HSE06 hybrid DFT gives TaMoRh8 in Cmmm (+1% biaxial strain in the (001) plane) a volume of 14.2 Å³/atom.
HSE06 hybrid DFT predicts that L12 UPb₃ has a magnetic moment of 0.00 μB/atom.
SCAN0 gives Cs₂MgIBr₃ in Immm, No. 71 (at a pressure of 1.5 GPa) a calculated band gap of 5.55 eV.
rigid-ion Morse (force field) predicts that CaO (calcium oxide) (ε_biax = -1.2% in the (110) plane) has a volume of 13.4 Å³/atom. When unstrained CaO (Fm-3m) is measured, the volume is 13.92 Å³/atom (300 K, diffraction).